Computed values

According to DFT (r2SCAN), orthorhombic Sc5Ta2N8 (No. 71) has a shear modulus of 162 GPa and a Young's modulus of 388 GPa.
According to r2SCAN+rVV10, orthorhombic GdMnSc22Te12Se24 (No. 25) has an energy of formation of -1.71 eV per atom.
According to r2SCAN+rVV10, a (100) slab of tetragonal LiRh4In5 (No. 83) has a work function of 3.76 eV.
According to r2SCAN+rVV10, trigonal Li5Ga2C12 (No. 164) has a bulk modulus of 115 GPa.
According to DFT (r2SCAN), Heusler ScAu2Al has a shear modulus of 23 GPa and a Young's modulus of 66 GPa.
According to DFT (r2SCAN), Na2NbO2(AsO4) (C2/c) has a density of 3.78 g/cm³, an energy above competing phases of -10 meV/atom and a cohesive energy of 5.06 eV/atom.
At the DFT (r2SCAN) level, a (110) slab of half-Heusler NbIrGe (No. 216) shows a surface energy of 2.47 J/m².
According to DFT (r2SCAN), triclinic Ag3(SO4)4 (No. 2) has a volume of 14.1 Å³ per atom.
According to DFT (r2SCAN), orthorhombic PrRhS3 (No. 63) has a volume of 19.2 Å³ per atom.
At the r2SCAN+rVV10 level, orthorhombic Al3AsSe3 (No. 36) shows a density of 3.86 g/cm³, an energy above competing phases of 16 meV/atom and a cohesive energy of 4.07 eV/atom.
According to DFT (r2SCAN), a (331) slab of cubic PdCdSb (No. 216) has a surface energy of 0.79 J/m².
At the r2SCANh level, triclinic Zn16RuSi15N32 (No. 1) shows a volume of 10.3 Å³ per atom.
At the DFT (LDA) level, a (111) slab of tetragonal V3RuSi8 (No. 123) shows a surface energy of 2.38 J/m².
According to r2SCAN+rVV10, HgSe (Pm) has a net moment of 0.00 μB per atom.
According to r2SCAN+rVV10, tetragonal Ti4Ge4Sb3Te (No. 129) has a volume of 19.1 Å³ per atom.
At the DFT (r2SCAN) level, monoclinic Ir2PbSn3Ge2 (No. 4) shows an energy of formation of -0.11 eV per atom.
According to DFT (r2SCAN), triclinic RbAg7Al7MoF32 (No. 1) (remark: the magnetic order is undecided) has a largest atomic moment of 1.68 μB, a magnetisation of 0.06 T and a lead of parallel spins over the best other order of 0.0 meV per magnetic atom.
According to DFT (r2SCAN), monoclinic CaB3N (No. 14) has a density of 2.83 g/cm³, an energy above competing phases of 160 meV/atom and a cohesive energy of 5.78 eV/atom.
At the r2SCAN+rVV10 level, Sr4AcAsSe4 (I4/mmm) shows a volume of 31.1 Å³ per atom.
At the DFT (r2SCAN) level, a (10-12) slab of hexagonal SrZnSi (No. 194) shows a surface energy of 0.93 J/m².
At the DFT (r2SCAN) level, tetragonal InGeAsO6 (No. 102) shows an electronic permittivity by r2SCAN of 4.31.
According to r2SCAN+U, monoclinic La24Cu7MnO48 (No. 12) has a shear modulus of 53 GPa and a Young's modulus of 140 GPa.
At the hybrid DFT (HSE06) level, triclinic HZO (No. 2) shows a calculated band gap of 5.38 eV.
At the hybrid DFT (HSE06) level, tetragonal SrCe(AsO4)2 (No. 119) shows a calculated band gap of 3.02 eV.
According to r2SCAN+U, monoclinic vanadium pentoxide (No. 12) has a volume of 12.8 Å³ per atom. Measurements on it find a volume of 12.42 Å³/atom (diffraction).
At the DFT (r2SCAN) level, hexagonal LiIn2N2 (No. 194) shows a shear modulus of 57 GPa and a Young's modulus of 145 GPa.
At the DFT (r2SCAN) level, orthorhombic Ca2Al2Hf2O9 (No. 60) shows a bulk modulus of 133 GPa.
At the DFT (r2SCAN) level, cubic GaB26As27 (No. 216) shows a volume of 14.0 Å³ per atom.
At the DFT (r2SCAN) level, the (010) surface of Be8Se3S5 (Cm) shows a surface energy of 0.58 J/m².
At the DFT (r2SCAN) level, triclinic PtCu8 (No. 2) shows a shear modulus of 55 GPa and a Young's modulus of 149 GPa.
According to DFT (r2SCAN), a (011) slab of orthorhombic Pr3Cu4Sn4 (No. 71) has a surface energy of 0.94 J/m².
At the DFT (r2SCAN) level, ZrO2 (P42/nmc) shows a density of 6.03 g/cm³, an energy above competing phases of 27 meV/atom and a cohesive energy of 7.51 eV/atom. Experimentally, it has a density of 6.1 g/cm³ (tetragonal, theoretical density). Experimentally, ZrO2 (phase not stated) has a cohesive energy of 7.573 eV per atom (heats of formation).